Computed values

wurtzite ZnO doped with 33.3% Mg on the cation sites, (0001) film, in-plane biaxial strain -3%, a single quasi-random Zn₃₂Mg₁₆O₄₈ configuration by DFT (LDA) (remark: not checked against measurements) -> lattice constant a 3.108 Å, lattice constant c 5.275 Å
wurtzite AlN doped with 8.33% Lu on the cation sites, (0001) film, in-plane biaxial strain -2%, a single quasi-random Al₄₄Lu₄N₄₈ configuration by DFT-PBEsol (remark: not checked against measurements) -> lattice constant a 3.101 Å, lattice constant c 5.089 Å
Ruddlesden-Popper Ba2TiO4, stress-free, space group Cmcm, the ideal Ruddlesden-Popper cell's axes a ≤ b by r2SCAN+rVV10 (remark: functionals give different space groups) -> lattice constant a 4.000 Å, lattice constant b 4.000 Å, lattice constant c 13.275 Å, volume per formula unit 106.21 Å³
NaCl-type Ga₀.₇₅Sc₀.₂₅N with Al substituting 16.7% of the cations, unstressed, disorder represented by a single Ga₂₈Sc₁₂Al₈N₄₈ quasirandom cell by DFT-PBEsol -> lattice constant a 4.266 Å
layered hexagonal polymorph of AlN (kept unbuckled) with scandium on 50% of all metal sites and every other basal plane left dopant-free, Al₂₄Sc₂₄N₄₈ periodic cell, no epitaxial constraint, relaxed lattice by DFT-r2SCAN -> lattice constant a 3.525 Å, lattice constant c 4.349 Å
zinc blende Al0.67Sc0.33N with Ge on 18.8% of the cation sites and compensating vacancies on 6.25% of the cation sites, stress-free, one quasi-random Al20Sc16Ge9N48 cell by r2SCAN+rVV10 (remark: not checked against measurements) -> lattice constant a 4.549 Å
polar orthorhombic Hf₀.₅Zr₀.₅O₂ (space group 29) with cation-site Ba at 6.25% and compensating O vacancies on 3.12% of the O sublattice, (111) film, in-plane biaxial strain +2%, a single quasi-random Hf₁₅Zr₁₅Ba₂O₆₂ configuration by DFT-PBEsol (remark: not checked against measurements; the polar phase is strongly distorted) -> lattice constant a 5.277 Å, lattice constant b 5.080 Å, lattice constant c 5.153 Å
intermetallic Cs₂In₃ (I4/mmm) by DFT-r2SCAN -> lattice constant a 6.973 Å, lattice constant c 16.762 Å; vs measured: a = 6.91, c = 16.512 Å (diffraction)
zinc blende AlN with Zn on 4.17% of the cation sites and Zr on 4.17% of the cation sites, stress-free, one quasi-random Al44Zn2Zr2N48 cell by DFT-PBEsol (remark: not checked against measurements) -> lattice constant a 4.410 Å
a (110) superlattice of rutile TiO2 and SnO2, 3 and 1 cation planes in turn, stress-free, space group P1, the ideal rutile cell's axes a ≤ b by r2SCAN+rVV10 (remark: not checked against measurements; the rutile cell can't hold a distortion that may lower it) -> lattice constant a 4.639 Å, lattice constant b 4.644 Å, lattice constant c 3.017 Å, volume per formula unit 32.50 Å³, largest deviation of a cell angle from 90° 0.7 degrees
rutile-phase TiO₂ containing 2 Al in place of Ti and 1 vacant O site per 16 formula units, lowest-energy configuration found, (101) film under -2% biaxial strain, space group P1, ideal rutile axes by r2SCAN+rVV10 (remark: not checked against measurements; the rutile cell can't hold a distortion that may lower it; for one orientation of the dopants) -> lattice constant a 4.522 Å, lattice constant b 4.477 Å, lattice constant c 2.956 Å, volume per formula unit 29.90 Å³, largest deviation of a cell angle from 90° 1.8 degrees
GaN with 16.7% cation-site Gd doping in the layered-hexagonal (h-BN-type) phase, layers held planar, in-plane cell vectors of the wurtzite phase's (0001) plane scaled by +2% biaxial strain, one special quasi-random Ga₄₀Gd₈N₄₈ cell by DFT-PBEsol (remark: not checked against measurements) -> lattice constant a 3.359 Å, lattice constant c 4.958 Å
wurtzite AlN with substitutional Ti (4.17% of cations) and substitutional C (4.17% of anions), unstressed, disorder represented by a single Al₄₆Ti₂C₂N₄₆ quasirandom cell by DFT-PBEsol (remark: not checked against measurements) -> lattice constant a 3.131 Å, lattice constant c 4.980 Å
polar orthorhombic Hf₀.₅Zr₀.₅O₂ (space group 29) with cation-site Mg at 3.12% and compensating O vacancies on 1.56% of the O sublattice, (001) film, in-plane biaxial strain 0%, a single quasi-random Zr₁₆Hf₁₅MgO₆₃ configuration by DFT (LDA) (remark: not checked against measurements) -> lattice constant a 5.188 Å, lattice constant b 4.996 Å, lattice constant c 5.026 Å
NaCl-type GaN with Gd substituting 8.33% of the cations, unstressed, disorder represented by a single Ga₄₄Gd₄N₄₈ quasirandom cell by DFT-PBEsol (remark: not checked against measurements) -> lattice constant a 4.306 Å
Nb3Be2 (P4/mbm) by DFT-r2SCAN -> lattice constant a 6.5087 Å, lattice constant c 3.3628 Å; vs measured: a = 6.49, c = 3.35 Å (D5a)
zinc- and germanium-codoped wurtzite AlN, with 8.33% and 8.33% of cation sites occupied, respectively, unstressed, disorder represented by a single Al₄₀Zn₄Ge₄N₄₈ quasirandom cell by DFT-r2SCAN (remark: not checked against measurements) -> lattice constant a 3.121 Å, lattice constant c 5.022 Å
magnesium- and titanium-codoped wurtzite GaN, with 8.33% and 8.33% of cation sites occupied, respectively, (0001) film, in-plane biaxial strain 0%, a single quasi-random Ga₄₀Mg₄Ti₄N₄₈ configuration by DFT (LDA) (remark: not checked against measurements) -> lattice constant a 3.179 Å, lattice constant c 5.137 Å
Cl₂Cu₄La₅O₄P₄ (I4/mmm) by DFT-r2SCAN -> lattice constant a 4.065 Å, lattice constant c 40.849 Å
polar orthorhombic (Pca21) ZrO2 with Sn on 3.12% of the cation sites and uncompensated vacancies on 1.56% of the O sites, stress-free, one quasi-random Zr31SnO63 cell by DFT (LDA) (remark: not checked against measurements) -> lattice constant a 5.223 Å, lattice constant b 5.008 Å, lattice constant c 5.041 Å
Sc/V co-substituted rutile TiO₂ (1 Sc and 1 V per 8 f.u., each replacing one Ti), lowest in energy of the arrangements tried, relaxed to σij = 0, P1 space group, indexed on the ideal rutile cell with a ≤ b by r2SCAN+rVV10 (remark: not checked against measurements) -> lattice constant a 4.620 Å, lattice constant b 4.623 Å, lattice constant c 2.969 Å, volume per formula unit 31.70 Å³, largest deviation of a cell angle from 90° 0.6 degrees
polar orthorhombic Hf₀.₅Zr₀.₅O₂ (space group 29) with cation-site La at 6.25% and compensating O vacancies on 1.56% of the O sublattice, (111) film, in-plane biaxial strain +1%, a single quasi-random Hf₁₅Zr₁₅La₂O₆₃ configuration by DFT-r2SCAN (remark: not checked against measurements) -> lattice constant a 5.318 Å, lattice constant b 5.101 Å, lattice constant c 5.142 Å
cation-codoped polar orthorhombic ZrO₂ containing Ba (3.12% of cation sites) and Nb (6.25% of cation sites), unstressed, disorder represented by a single Zr₂₉Nb₂BaO₆₄ quasirandom cell by DFT (LDA) (remark: not checked against measurements) -> lattice constant a 5.227 Å, lattice constant b 5.032 Å, lattice constant c 5.047 Å
LaRh3 (R-3m) by DFT-r2SCAN -> lattice constant a (hexagonal axes) 5.318 Å, lattice constant c (hexagonal axes) 26.582 Å
LiPd (P-6m2) by RPBE -> lattice constant a 2.8313 Å, lattice constant c 4.2143 Å; vs measured: a = 2.751, c = 4.227 Å (diffraction)
cubic CNb by DFT-r2SCAN -> lattice constant a 4.4818 Å; vs measured: a = 4.44 Å (NaCl type)
wurtzite GaN doped with 2.08% B on the cation sites, unstressed, disorder represented by a single Ga₄₇BN₄₈ quasirandom cell by DFT-HSE06 (remark: not checked against measurements) -> lattice constant a 3.172 Å, lattice constant c 5.157 Å
wurtzite AlN doped with 16.7% Lu on the cation sites, (0001) film, in-plane biaxial strain -2%, a single quasi-random Al₄₀Lu₈N₄₈ configuration by DFT-r2SCAN (remark: not checked against measurements) -> lattice constant a 3.147 Å, lattice constant c 5.137 Å
Al₀.₇₅Sc₀.₂₅N with 8.33% cation-site Ga doping in the layered-hexagonal (h-BN-type) phase, layers held planar, in-plane cell vectors of the wurtzite phase's (0001) plane scaled by +2% biaxial strain, one special quasi-random Al₃₂Sc₁₂Ga₄N₄₈ cell by DFT-r2SCAN (remark: not checked against measurements) -> lattice constant a 3.292 Å, lattice constant c 4.429 Å
anatase TiO2 with 2 Sc for Ti and 2 F for O in 8 formula units, lowest arrangement found, stress-free, space group C2/m, the ideal anatase cell's axes a ≤ b by DFT-PBEsol (remark: not checked against measurements) -> lattice constant a 3.791 Å, lattice constant b 3.848 Å, lattice constant c 9.878 Å, volume per formula unit 36.02 Å³, largest deviation of a cell angle from 90° 1.3 degrees
D019 Mg₃Sn by DFT-r2SCAN -> lattice constant a 6.290 Å, lattice constant c 5.177 Å
AlN (wurtzite), Y content 25% of all cation sites, Y in alternate (0001) layers only, Al₃₆Y₁₂N₄₈ periodic cell, no epitaxial constraint, relaxed lattice by DFT-r2SCAN (remark: not checked against measurements) -> lattice constant a 3.284 Å, lattice constant c 5.199 Å